First-principles data

Compound; Space group; Case; lab value; Method; Remark; Volume per atom [Å³ per atom]
Cd4HgZnTe6; P3m1; +3% uniaxial strain along [0001]; -; r2SCAN meta-GGA; -; 34.7
SrIn6Zn4; P-6m2; -; -; HSE06 hybrid DFT; -; 23.6
BaIrRh2In4; R-3m; -; -; r2SCAN meta-GGA; -; 22.6
BaMgAg2V2O8; P-3; +1.6% uniaxial strain along [0001]; -; PET-OMat-S (machine-learned potential); -; 14.4
RuNiCuAl2; P3m1; at 3 GPa; -; GGA-PBEsol; -; 13.6
LuPdAl; Pnma; +3% uniaxial strain along [001]; -; HISS; -; 19.2
phi-AgIn2; I4/mcm; -; volume 22.17 Å³/atom (diffraction); HSE06 hybrid DFT; -; 22.7
LaAlTeSe; Pm; -2.25% uniaxial strain along [010]; -; HSE06 hybrid DFT; -; 26.8
Ruddlesden-Popper strontium orthostannate; I4/mmm; at 6 GPa; -; r2SCAN meta-GGA; -; 14.3
TiRu5Al4; P4/mmm; at 5 GPa; -; r2SCAN meta-GGA; -; 13.2
zirconium digermanide (ZrGe2); P6_222; -; ZrGe2 (Cmcm): volume 17.78 Å³/atom (diffraction); rev-vdW-DF2; -; 18.1
Nb2WMoSe8; Pmm2; +1.5% uniaxial strain along [100]; -; GFN1-xTB (tight binding); doubtful: it relaxed to a cell whose proportions differ from the given one's by over 8%; 18.7
C4F4S3; P-1; -; -; rVV10; -; 15.6
Cu2CdGeSe2Te2; P1; P1 order with 67% unlike pairs; -; r2SCAN meta-GGA; -; 25.9
K3RbPbP2; R3m; -; -; rSCAN; -; 39.9
TiCuGa2; Cmcm; -; -; r2SCAN+SOC; -; 14.7
Y4HfRh5; P4/mmm; -; -; r2SCAN meta-GGA; -; 19.4
AlVTa2O8; I-4; -; -; r2SCAN meta-GGA; -; 9.9
CuAs3O8; C2/m; -; -; MACE-MPA-0 (machine-learned potential); -; 13.8
Cu2GeS2Te; Imm2; -; -; r2SCAN meta-GGA; -; 20.9
YZn2Ga2; P4/nmm; -; -; SevenNet-0 (machine-learned potential); -; 18.6
GeSi2; P-3m1; +2.4% biaxial strain in the (0001) plane; -; r2SCAN meta-GGA; -; 21.8
Ti2WAl2; C2/m; at 5 GPa; -; GGA-PBEsol; -; 15.2
Mo3CAs; Cmcm; -; -; r2SCAN+SOC; -; 13.6
HfAl2Ga6; P6/mmm; -; -; GGA-PBEsol; -; 16.9
B11 TiAu; -; +1.6% uniaxial strain along [001]; unstrained TiAu (Pm-3m): volume 17.23 Å³/atom (diffraction); r2SCAN meta-GGA; -; 16.9
Zr2TiS4Se2; P3m1; +1% uniaxial strain along [11-20]; -; SevenNet-l3i5+D3(BJ) (machine-learned potential); -; 21.7
HfPd6Al; Amm2; -; -; GGA-PBEsol; -; 14.9
W16AgAu; C2/m; -; -; GGA-PBEsol; -; 15.9
iron diboride (FeB2); P6/mmm; -; volume 8.12 Å³/atom (diffraction); DFT-LDA; -; 6.8
La2Y3LuO9; P3m1; -1.2% uniaxial strain along [0001]; -; GGA-PBEsol; -; 13.9
Ba2LaNbO6; C2/m; +3% uniaxial strain along [010]; unstrained Ba2LaNbO6 (C2/m): volume 15.61 Å³/atom (300 K, diffraction); GGA-PBEsol; -; 16.0